Computed values

Within HSE06, a substitutional cadmium impurity at the magnesium site (Cd_Mg) (site 3 of 3) in orthorhombic Mg-Pt-Al compound Mg₂Pt₃Al (Cmmm) (1/12 substitution) is found to have a density of states N(E) averaged over approximately EF ± 0.4 eV of 0.178 states/eV per atom.
a (110)-oriented tetragonal Ti-W compound TiW₄ surface (I4/m) (t_film = 5.0 Å) was studied in MS-PBEl (remark: doubtful: it includes the strain energy of another functional's geometry), where its surface formation energy equals 3.99 J/m^2.
Within HSE06, tetragonal strontium lanthanum ruthenium germanide (SrLaRu₂Ge₂) (P4mm) is found to have a density of states N(E) averaged over approximately EF ± 0.4 eV of 0.512 states/eV per atom.
monoclinic Hf₅S₅Se₃Te₂ (Cm) was studied in r²SCANh, where its theoretical widest gap in the density of states around EF equals 0.729 eV and its theoretical energy separation between the highest filled and lowest empty states equals 0.729 eV.
orthorhombic chromium molybdenum carbide (CrMoC) (Ima2) was studied in r2SCAN, where its heat of formation equals 0.27 eV per atom.
Within HSE06, a (10-10)-oriented hexagonal Zr-Cu-Al compound ZrCuAl surface (P-62m) (t_film = 17.0 Å) is found to have an electron work function of 3.47 eV.
Within r2SCAN, tetragonal Cs₂GeF₂Cl₄ (I4/mmm) is found to have a cell volume per atom of 28.2 Å3/atom.
Mg4Zn3HgF8 (R-3m) was studied in HSE06, where its density of states N(E) averaged over approximately EF ± 0.4 eV equals 0.112 states/eV per atom.
Ca2PtAu (Fm-3m) was studied in r²SCAN+D3(BJ)-ATM, where its density of states N(E) averaged over approximately EF ± 0.4 eV equals 0.444 states/eV per atom.
Within r2SCAN, orthorhombic lanthanum rhodium germanide (LaRhGe₂) (Cmcm) is found to have a cell volume per atom of 20.7 Å3/atom.
Within PBEsol+DMFT, tetragonal Pt-Pd-Ni compound Pt₆PdNi (P4/mmm) is found to have a maximum PM-phase persistent d-shell moment of 0.579 Bohr magnetons and a largest instantaneous d-shell magnetic moment of 1.076 Bohr magnetons.
monoclinic CuAg₃Sb₄S₈ (Pm) was studied in PBEsol, where its ΔH_mix relative to CuSbS₂ (Pnma) and AgSbS₂ (Pnma) equals 2.545 meV atom⁻¹.
Within HSE06, a substitutional lithium impurity at the sodium site (Li_Na) in tetragonal sodium gallate (I-42d) (1/8 substitution) is found to have a theoretical widest gap in the density of states around EF of 4.548 eV and a theoretical energy separation between the highest filled and lowest empty states of 4.548 eV.
monoclinic ScSbS₃ (C2/m) was studied in rev-vdW-DF2, where its average distance from Sc to its 5 nearest neighbors equals 2.634 Å.
Within PBEsol, rhombohedral Au-In-Ga compound Au₄InGa₂ (R-3m) is found to have a wavenumber of the lowest-lying optical phonon at the Brillouin zone centre (negative if imaginary) of 35.06 1/cm.
Within PBEsol, a substitutional indium impurity at the aluminum site (In_Al) in zinc-blende aluminum arsenide (F-43m) (1/16 substitution) is found to have a theoretical widest gap in the density of states around EF of 1.347 eV and a theoretical energy separation between the highest filled and lowest empty states of 1.347 eV. In the lab, undoped AlAs (F-43m) shows a band gap of 2.16 eV.